Calculated properties

We ran DFT-r2SCAN on a (001)-oriented Ba₂IrO₄ surface (space group I4/mmm, #139) (13.1 Å film) and found that its vacuum work function is 2.09 eV.

When a (010) thin film of TiAl₂ (about 12 Å thick, with Co for the outermost Al) is calculated with DFT-PBE, the vacuum work function is 3.86 eV.

We ran DFT-PBE on a (101̄0) thin film of PdCrSb₂ (about 7 Å thick, with As for the outermost Sb) and found that its vacuum work function is 4.78 eV.

We ran PBE+U on a (100) thin film of LaMnAs (about 8 Å thick (on the ordered crystal's own axes)) and found that its vacuum work function is 2.66 eV.

We ran DFT-r2SCAN on a (112̄0)-oriented NbWMo surface (space group P3m1, #156) (11.2 Å film) and found that its vacuum work function is 4.55 eV.

When a (110)-oriented niobium surface (7.0 Å film) is calculated with DFT-PBE, the vacuum work function is 4.58 eV. Experiment gives it a work function of 4.63 eV ((110) face).

When a (010)-oriented BaPd₂SbBi surface (space group Pmm2, #25) (7.3 Å film) is calculated with DFT-PBE, the vacuum work function is 3.68 eV.

We ran DFT-PBEsol on neutral Te_P in a sheet of TiZrPTe₂ (35-atom cell) and found that its vacuum work function is 5.01 eV.

When the (110) surface of Li2AuGa (space group F-43m) (8.7 Å film) is calculated with optB88-vdW, the vacuum work function is 4.06 eV.

We ran PBEsol+SOC on a (001) thin film of molybdenum digermanide (about 12 Å thick, with As for the outermost Ge) and found that its vacuum work function is 4.78 eV.

We ran DFT-PBEsol on a sheet of TaPtS3Te (remark: doubtful) and found that its vacuum work function is 5.09 eV.

We ran DFT-PBEsol on the (100) surface of LaCuSb2 (space group P4/nmm) (4.3 Å film) and found that its vacuum work function is 4.11 eV.

We ran DFT-PBEsol on a two-dimensional (2D) nanosheet of molybdenum sulfide selenide and found that its vacuum work function is 5.39 eV.

We ran RPBE on a (100) film of NbMo (about 8 Å thick) and found that its vacuum work function is 3.56 eV.

When a (100)-oriented Ti₂CN surface (space group Pmmn, #59) (6.0 Å film) is calculated with optB88-vdW, the vacuum work function is 3.94 eV.

We ran WC on a (110)-oriented β-tin silicon surface (11.8 Å film) and found that its vacuum work function is 4.73 eV. In experiments on Si (Fd-3m), the work function is 4.7 eV (single crystal, (110) face, clean reconstructed surface).